rutile nickel fluoride (P4₂/mnm, #136) | PBEsol (remark: doubtful) | computed minimum direct band gap: 1.147 eV; vs expt.: band gap 9.0 eV
HfZr₂O₆ (P-3m1, #164) | PBEsol | computed minimum direct band gap: 3.784 eV
W2S3Se (P3m1) | PBEsol | computed minimum direct band gap: 1.446 eV
zinc blende aluminum nitride | AM05 | computed minimum direct band gap: 4.240 eV; vs expt.: AlN (F-43m): smallest direct gap 5.93 eV (film, spectroscopic ellipsometry)
Sc₂GaN₃ (Immm, #71) | LAK | computed minimum direct band gap: 2.358 eV
Ge₄P₂BrCl, 2D form, uniaxial ΔL/L0 = +6% along the in-plane direction orthogonal to a shortest lattice vector | LDA | computed minimum direct band gap: 1.376 eV
SbI₃Cl₈ (P-1, #2), +0.5% [100] uniaxial strain | HSE06@PBE | computed minimum direct band gap: 1.883 eV
GeSn₃S₅Se₃ (Pm, #6), under biaxial strain of +1.6% in the (001) plane, other dimensions fixed | r²SCAN | computed minimum direct band gap: 0.788 eV
CaZn₂P₂ (P-3m1, #164), biaxial ε∥ = +3%, (10-10) plane | WC | computed minimum direct band gap: 0.886 eV
SnZn₃O₄ (P3m1, #156) | PBE0@PBE | computed minimum direct band gap: 1.920 eV
cesium hexafluorobromate (R-3, #148), -2.25% [0001] uniaxial strain | PBE0@PBE | computed minimum direct band gap: 6.139 eV
titanium orthosilicate (P6₃mc, #186) | r²SCAN | computed minimum direct band gap: 4.591 eV
NbWReS₆, 2D form | PBE | computed minimum direct band gap: 1.384 eV
hafnium titanate (P-42₁m, #113) | r²SCANh | computed minimum direct band gap: 3.780 eV
Pb₃S₂Te (I4/mmm, #139), -1.5% strain along the [001] axis, no transverse cell relaxation | HSEsol | computed minimum direct band gap: 0.278 eV
LiAgCl₂ (Pmn2₁, #31) | PBEsol | computed minimum direct band gap: 2.240 eV
Al₃BiAs₂O₁₂ (C2, #5) | PBE0@PBE | computed minimum direct band gap: 4.264 eV
gallium arsenide, -4.5% strain along the [111] axis, no transverse cell relaxation | HSE06@PBE | computed minimum direct band gap: 0.888 eV; vs expt.: unstrained GaAs (zincblende, F-43m): band gap 1.42 eV (300 K, spectroscopic ellipsometry)
GeSe₂O₆ (P2₁/c, #14) | HSE06@PBE | computed minimum direct band gap: 5.746 eV; vs expt.: band gap 5.27 eV (powder, optical diffuse reflectance)
magnesium germanium nitride (P3m1, #156), biaxial ε∥ = +0.5%, (0001) plane | LDA | computed minimum direct band gap: 0.326 eV; vs expt.: MgGeN2 (Pna21): band gap 4.28 eV (film, optical transmittance)
Ga₂Al₄AsPSb₄ (P3m1, #156), biaxial ε∥ = -2.4%, (0001) plane | PBE0@PBE | computed minimum direct band gap: 1.427 eV
K₆HgTe₄ (P6₃mc, #186) | HSE06@PBE | computed minimum direct band gap: 1.984 eV
rock-salt CsH (Fm-3m) | HSE06 | computed minimum direct band gap: 2.800 eV; vs expt.: band gap 4.4 eV (at zero pressure)
MgZnO2 (Pm), -1% biaxial strain in the (010) plane | GLLB-SC | computed minimum direct band gap: 3.921 eV; vs expt.: MgZnO2 (alloy, P63mc): band gap 4.5 eV (film)